Computed values

- zinc-blende SiGe, (110) surface plane, 9.9 Å thick hydrogen-passivated film: optB86b-vdW IP 4.7 eV
- sinoite (disilicon dinitride oxide), (010) surface plane, 11.1 Å thick: DFT-PBEsol IP 6.6 eV
- silver fluorosulfate (space group C2/m), sheet, 1L nanosheet: PBE+D3(BJ) IP 6.8 eV
- BeCdSn2P4 (space group I-4), (100) surface, 11.3 Å film: HSE06@PBE IP 5.2 eV
- Li2CrO3 (space group C2/c), (001) surface plane, 4.7 Å thick: DFT-PBE IP 3.4 eV
- cubic strontium fluoride (space group Fm-3m), (110) surface plane, 10.2 Å thick: DFT-PBEsol IP 6.5 eV [observed: SrF2 (Fm-3m): ionisation energy = 10.96 eV (printed as work function, counted from valence band top)]
- strontium hafnate (space group Pnma), (001) surface plane, 11.5 Å thick: DFT-PBEsol IP 5.8 eV
- zinc-blende ZnTe, (110) surface plane, 4.4 Å thick: DFT-HSE06 IP 5.9 eV [observed: ionisation energy = 5.75 eV ((110) face)]
- GeSiO4 (space group Cmmm), (100) surface plane, 6.1 Å thick: HSE06@PBE IP 9.6 eV
- Ga4TeSe3 (space group Cm), sheet, 1 layer: PBE+D3(BJ) (remark: doubtful) IP 5.6 eV
- TiSiC2 (space group P3m1), (11-20) surface plane, 8.0 Å thick: DFT-PBE IP 4.4 eV
- β-tin nitride, (0001) surface plane, 6.9 Å thick: DFT-HSE06 IP 5.9 eV [observed: Sn3N4 (Fd-3m): ionisation energy = 5.9 eV (film)]
- GeAsSe, neutral antisite Ge on the As sublattice in a sheet, simulation box of 24 atoms: DFT-PBE IP 5.2 eV
- AgCuCl2 (space group P3m1), (11-20) surface plane, 7.9 Å thick: DFT-PBE IP 5.4 eV
- Sb4Se3Te3 (space group Pm), sheet, number of layers: 2: DFT-PBE (remark: doubtful) IP 5.0 eV
- 3R-tungsten disulfide, sheet, 1L nanosheet: DFT-PBE IP 5.6 eV [observed: WS2 (R3m): ionisation energy = 5.74 eV (film, 1 layer)]